Calculated properties

Compound, Symmetry, Case, Theory, Remark, Result, measured
trigonal Cu2RuBa3O9, P-3m1, -, r2SCAN, -, unit-cell edge length a 5.630 Å; c-axis length 6.976 Å, -
europium stannate pyrochlore, -, "S substituting for O (S_O) (next to 4 Eu), on 1 of 28 sublattice sites", PBEsol, -, unit-cell edge length a 10.58 Å; mean dopant-site bond length (CN = 4) 2.482 Å; relative variation of the volume per atom 2.572 %, -
tetragonal IrBa2O4, I4/mmm, "Cs substituting for Ba (Cs_Ba), 25% Cs doping", r2SCAN, -, unit-cell edge length a 3.999 Å; c-axis length 13.74 Å; mean dopant-site bond length (CN = 9) 2.918 Å; relative variation of the volume per atom 2.308 %, -
h-RuScSi, -, -, r2SCAN, -, unit-cell edge length a 6.895 Å; c-axis length 3.356 Å; crystal density 6.278 g/cc; mean nearest-neighbour distance 2.554 Å; min. internuclear distance 2.414 Å, "a = 6.851, c = 3.423 Å"
monoclinic CaHOAt, C2/m, -, PBEsol, -, unit-cell edge length a 12.22 Å; lattice constant b 4.146 Å; c-axis length 7.201 Å, -
orthorhombic copper(II) metasilicate, Pmma, "Li substituting for Cu (Li_Cu), on 1 of 8 sublattice sites", r²SCAN+rVV10, not the ground state, unit-cell edge length a 8.510 Å; lattice constant b 2.816 Å; c-axis length 4.614 Å; mean dopant-site bond length (CN = 4) 1.909 Å; relative variation of the volume per atom -1.289 %, -
YRh2Pt, C2/m, -, r2SCAN, -, unit-cell edge length a 9.100 Å; lattice constant b 5.254 Å; c-axis length 9.269 Å, -
Zr4C2TeSe, P-6m2, -, r2SCAN, -, unit-cell edge length a 3.522 Å; c-axis length 12.92 Å; crystal density 7.122 g/cc; mean nearest-neighbour distance 2.486 Å; min. internuclear distance 2.350 Å, -
monoclinic ordered Sn0.1875Ge0.8125, Cm, "Sb substituting for Sn (Sb_Sn) (site 1 of 3), on 1 of 6 sublattice sites", r2SCAN, -, unit-cell edge length a 14.40 Å; lattice constant b 8.338 Å; c-axis length 7.158 Å; mean dopant-site bond length (CN = 4) 2.694 Å; relative variation of the volume per atom 0.876 %, -
LiNbO3-type ZnSnO3, R3c, "Si substituting for Sn, 1 in 8", r2SCAN, -, unit-cell edge length a 5.226 Å; c-axis length 13.90 Å; mean dopant-site bond length (CN = 6) 1.854 Å; relative variation of the volume per atom -3.034 %, -
tetragonal Ag4Au4Pd, I4/mmm, "Li substituting for Ag (Li_Ag), on 1 of 12 sublattice sites", r2SCAN, -, unit-cell edge length a 8.679 Å; c-axis length 4.045 Å; mean dopant-site bond length (CN = 12) 2.864 Å; relative variation of the volume per atom -0.724 %, -
tetragonal InPt9Ti2, P4/mmm, "vanadium substituting for Ti, on 1 of 4 sublattice sites", r2SCAN, -, unit-cell edge length a 3.944 Å; c-axis length 11.87 Å; mean dopant-site bond length (CN = 12) 2.760 Å; relative variation of the volume per atom -0.261 %, -
HfSbS4, -, "P substituting for S (P_S) (next to 2 Hf and 1 Sb) in a sheet, on 1 of 24 sublattice sites", r2SCAN, -, unit-cell edge length a 3.680 Å; lattice constant b 6.463 Å; separation of the outermost nuclei along the surface normal 3.039 Å; mean dopant-site bond length (CN = 3) 2.569 Å; relative variation of the area per atom -0.419 %, -
Pt5PdZn4, P4/mmm, -, r2SCAN, -, unit-cell edge length a 2.827 Å; c-axis length 17.96 Å; crystal density 15.54 g/cc; mean nearest-neighbour distance 2.662 Å; min. internuclear distance 2.627 Å, -
orthorhombic Cd2GeAs4, Pnma, "Pd substituting for Cd (Pd_Cd), on 1 of 8 sublattice sites", r2SCAN, -, unit-cell edge length a 7.233 Å; lattice constant b 7.396 Å; c-axis length 12.66 Å; mean dopant-site bond length (CN = 4) 2.512 Å; relative variation of the volume per atom -2.508 %, -
monoclinic Mo2WNbSe8, Cm, -, r²SCAN+rVV10, -, unit-cell edge length a 26.57 Å; lattice constant b 3.348 Å; c-axis length 5.797 Å, -
hexagonal CoIr3, P-6m2, -, PBEsol, -, unit-cell edge length a 2.690 Å; c-axis length 8.503 Å; crystal density 19.80 g/cc; mean nearest-neighbour distance 2.588 Å; min. internuclear distance 2.554 Å, -
hexagonal Bi2Si3O9, P6_3/m, -, HSE06, -, unit-cell edge length a 6.870 Å; c-axis length 9.617 Å, -
RuPt2NiAl4, I4/mmm, -, r2SCAN, -, unit-cell edge length a 5.764 Å; c-axis length 6.484 Å, -
rhombohedral Ga7P3As4, R3, "Cd substituting for Ga (Cd_Ga) (site 3 of 3), on 1 of 14 sublattice sites", r2SCAN, -, unit-cell edge length a 10.45 Å; c-axis length 9.742 Å; mean dopant-site bond length (CN = 4) 2.576 Å; relative variation of the volume per atom 1.341 %, -
C15 Cr2Ti, -, "Zr substituting for Cr (Zr_Cr), on 1 of 16 sublattice sites", r2SCAN, -, unit-cell edge length a 6.900 Å; mean dopant-site bond length (CN = 6) 2.564 Å; relative variation of the volume per atom 3.417 %, -
triclinic In3Au8La3, P-1, -, PBEsol, -, unit-cell edge length a 4.625 Å; lattice constant b 8.754 Å; c-axis length 8.754 Å, -
cubic Al7Ni, Fm-3m, "Sn substituting for Al (Sn_Al) (next to 12 Al), on 1 of 28 sublattice sites", r2SCAN, -, unit-cell edge length a 7.855 Å; mean dopant-site bond length (CN = 12) 2.847 Å; relative variation of the volume per atom 2.147 %, -
orthorhombic GaPd2La5, Fmmm, -, r2SCAN, -, unit-cell edge length a 11.54 Å; lattice constant b 11.54 Å; c-axis length 13.67 Å, -